Calculated properties

formula & space group & system & method & result & lab value \\
\hline
vulcanite cupric telluride & - & - & rev-vdW-DF2 & heat of formation -0.05 eV per atom & formation enthalpy -23.5 kJ/mol, or -0.122 eV per atom (give or take 0.016, at 298 K, from the electromotive force of cells) \\
RuCoPd2Si8 & P2/m, #10 & at a pressure of 2.5 GPa & DFT (PBE) & unit cell dimension a 6.933 Å; b-axis length 3.889 Å; lattice parameter c 7.031 Å; mass density 5.582 g/cm3; mean distance to the closest neighbouring atom 2.361 Å & - \\